HSE06 hybrid DFT predicts that gallium(III) sulfide [Cm] has a computed minimum direct energy gap of 2.599 eV. In experiments on Ga2S3 (Cc), the band gap is 3.2 eV.

rVV10 predicts that cubic potassium copper fluoride has a density of states within about 0.4 eV of the Fermi energy of 0.337 states/eV per atom.

DFT (PBEsol) predicts that As3 Fe2 Ti1 Zr3 [Amm2] has a magnetic moment per atom of 0.3 μB per atom.

DFT (PBEsol) predicts that a neutral N interstitial in La2NTe [Cccm] (32-atom cell) has a density of states within about 0.4 eV of the Fermi energy of 0.433 states/eV per atom.

r2SCAN meta-GGA gives neutral H(i) in Se3 Ti2 [R-3] (30-atom simulation cell) a maximum host-atom displacement of 0.309 Å.

PET-OMat-S (machine-learned potential) gives ordered Mg0.125Cd0.5Zn0.375S [P3m1] a c44 of 19.05 GPa and a Poisson's ratio (Hill) of 0.332.

PET-OMat-S (machine-learned potential) predicts that a neutral Au vacancy in PtAu2Zn [P4/mmm] (32-atom cell, from the pure elements) has an E_f of 0.7 eV.

r2SCAN meta-GGA gives Cd1 Pb2 S1 Se2 [C2] a volume per atom of 26 Å³ per atom.

r²SCAN+D4 gives ordered In0.4Al0.6As [Cm] a computed largest gap near EF of 1.401 eV and a computed occupied-unoccupied gap of 1.401 eV.

optB88-vdW gives Ga5 N3 S1 Se2 [Pmm2] (remark: doubtful: it includes the strain energy of another functional's geometry) an E_f of -0.6 eV/atom.

DFT (PBEsol) predicts that Ba2 Bi1 Ca2 S1 Sb1 [I4mm] has a minimum optical phonon frequency ω_min at the Γ point (imaginary modes negative) of 45.24 cm^-1.

r2SCAN meta-GGA predicts that Pd5Ag4 [I4/mmm] has a density of states within about 0.2 eV of the Fermi energy of 0.479 states/eV per atom.

DFT (PBEsol) gives P(Cu) in alpha-copper gallium oxide (14.3% P doping) (remark: doubtful: the moment doesn't fit the electron count, so bands are partly filled on this k-mesh) a computed largest gap near EF of 0.330 eV and a computed occupied-unoccupied gap of 0.000 eV. Experimentally, undoped CuGaO2 (R-3m) has a band gap of 2.55 eV (powder, optical absorption).

r2SCAN meta-GGA gives the (100) facet of Al1 Ca1 Mg1 Zn2 [I-4m2] (6.3 Å slab) a specific surface energy of 1.0 J/m2.

HSE06 hybrid DFT gives the (100) facet of Ca3 Ga2 Ge2 [Immm] (10.1 Å slab) a density of states within about 0.2 eV of the Fermi energy of 0.530 states/eV per atom.

r²SCAN+D3(BJ) predicts that a nanosheet of ordered PtS0.25SeTe0.75 [Pm] (1L nanosheet) has a cleaving energy of 0.5 J/m2.